Calculated properties

Ba1 F5 Y1 in C2/c by r2SCAN => mean atomic volume 15.0 Å³/atom
Al2 Ba1 N4 Th1 in P2<sub>1</sub> by r2SCAN+rVV10 => mean atomic volume 15.0 Å³/atom
Cu3 K3 S1 Se2 in Pmmn by r2SCAN+rVV10 => mean atomic volume 24.3 Å³/atom
HgZnGeS4 in I-4 by r2SCAN+rVV10 => mean atomic volume 21.9 Å³/atom
Cs1 Ir1 Sn4 in I4/mcm by PBE => mean atomic volume 32.9 Å³/atom
B2 Cd1 O6 Pb1 in R-3 by r2SCAN+rVV10 => mean atomic volume 11.2 Å³/atom
Ac2BiBr2 in R-3m by vdW-DF3-opt2 => mean atomic volume 37.9 Å³/atom
H2 O6 P2 Si1 in P-3 by r2SCAN+rVV10 => mean atomic volume 10.1 Å³/atom
Cl1 O1 Y1 in Pmmn by r2SCAN+D4 => mean atomic volume 21.9 Å³/atom [experiment: Cl1 O1 Y1 (P4/nmm): volume 16.75 Å³/atom (diffraction)]
K2 O6 Sn1 W1 in Fm-3m by r2SCAN => mean atomic volume 12.6 Å³/atom
B6 Cs2 O12 Th1 in R-3 by r2SCAN+rVV10 => mean atomic volume 14.3 Å³/atom
Cr2 Li4 O5 in C2/m by r2SCAN => mean atomic volume 8.4 Å³/atom
NiHg in Pm-3m by r2SCAN => mean atomic volume 15.1 Å³/atom [experiment: NiHg (P4/mmm): volume 13.98 Å³/atom (diffraction)]
Ag1 Si1 Y1 in P-62m by r2SCAN => mean atomic volume 20.0 Å³/atom
O3 Sr1 Ti1 in R3c by r2SCAN => mean atomic volume 12.0 Å³/atom [experiment: O3 Sr1 Ti1 (Pm-3m): volume 11.91 Å³/atom (diffraction)]
O4 Rb4 Ti1 in P-1 by r2SCAN => mean atomic volume 21.4 Å³/atom
Cd1 I1 in P-3m1 by r2SCAN+rVV10 => mean atomic volume 37.1 Å³/atom
KBiO3 in R-3 by r2SCAN => mean atomic volume 17.1 Å³/atom
Ir1 Pt1 Sn2 in P-3m1 by PBE => mean atomic volume 20.4 Å³/atom
tetragonal Na3PS4 in P-421c by r2SCAN => mean atomic volume 21.3 Å³/atom [experiment: volume 21.44 Å³/atom (300 K, diffraction)]
chalcopyrite LiAlTe<sub>2</sub> by r2SCAN => mean atomic volume 30.2 Å³/atom
Al1 B4 Er1 in Pbam by BEEF-vdW => mean atomic volume 10.0 Å³/atom
V<sub>2</sub>AlC MAX phase in P6<sub>3</sub>/mmc by r2SCAN+rVV10 => mean atomic volume 11.8 Å³/atom
Ba3 Pd8 in R3m by r2SCAN => mean atomic volume 21.8 Å³/atom